DFT results

ordered Hf0.25Ti0.75O2 (P2/m), biaxially strained by +2.4% in the (001) plane by GFN1-xTB (tight binding) -> E(ε) − E(0) 8.225 meV atom⁻¹, mean in-plane stress σ∥ (positive = tensile) 5.543 GPa
γ-Si3N4 by HSE03 -> calculated Eg 4.37 eV; vs observed: band gap 4.8 eV (cubic spinel, powder, soft X-ray absorption and emission spectroscopy)
Rh3Si2 (P-3m1), -3% biaxial strain in the (10-10) plane by PBEsol -> c-axis lattice parameter 4.919 Å, ρ 9.028 g/cm3, average distance from each atom to its closest neighbor 2.373 Å, smallest first-neighbour distance of rhodium 2.356 Å, largest Rh–ligand distance in the first coordination shell 2.864 Å, ε⊥ (normal to the (10-10) plane) 3.234 %
BiAgO2 (R-3m) by PBEsol -> elastic constant C33 202.0 GPa, elastic constant C44 6.16 GPa, polycrystalline Poisson's ratio ν (Hill average) 0.418
Sc2GeHfO7 (Cm), biaxially strained by -1% in the (001) plane by revTPSS -> E(ε) − E(0) 1.946 meV atom⁻¹, mean in-plane stress σ∥ (positive = tensile) -1.938 GPa
AlAs, biaxially strained by +0.8% in the (110) plane by PBE0@PBE -> calculated lowest direct band-gap energy E_dir 3.290 eV; vs observed: unstrained AlAs (zincblende, F-43m): smallest direct gap 3.0 eV
MnO2 (Pa-3), AFM, alternating (001) planes by PBEsol -> net spin moment 0.00 μB/atom
BiSb (R3m), +3% uniaxial strain along [0001] by MACE-MPA-0 (machine-learned potential) (remark: doubtful: it relaxed to a cell whose proportions differ from the given one's by over 8%) -> E(ε) − E(0) 1.590 meV atom⁻¹, uniaxial stress (tension positive) 0.495 GPa
TaRuIrCo (Pmmm), at 7.5 GPa by WC -> calculated Eg 0.00 eV
Tl-1201 (Ba2CuTlO5) by PBE -> lattice parameter along the a axis 3.845 Å, c-axis lattice parameter 9.730 Å, ρ 7.188 g/cm3, average distance from each atom to its closest neighbor 2.239 Å; vs observed: a = 3.847, c = 9.6 Å
Mg3Na2P2S (P4/mmm), biaxially strained by -2.4% in the (001) plane by WC -> cell volume per atom 18.1 Å3/atom
TiWCr2C2 (P4mm), uniaxially strained by +0.75% along [110] by PBEsol -> cell volume per atom 10.7 Å3/atom
SnGeSb2Te5 (Cm), biaxially strained by +1% in the (010) plane by PET-OMat-S (machine-learned potential) -> cell volume per atom 34.1 Å3/atom
ordered MnSe0.5Te0.5 (P-6m2), biaxially strained by -1.6% in the (0001) plane by PET-OMat-S (machine-learned potential) -> E(ε) − E(0) 2.246 meV atom⁻¹, mean in-plane stress σ∥ (positive = tensile) -0.951 GPa
cubic InN by AM05 -> heat of formation -0.07 eV atom⁻¹; vs observed: InN (P63mc): formation enthalpy -4.8 kcal/mol (298 K)
ZrPtAs2Cl2 (P2/m), at 4.5 GPa by PBE -> calculated Eg 0.00 eV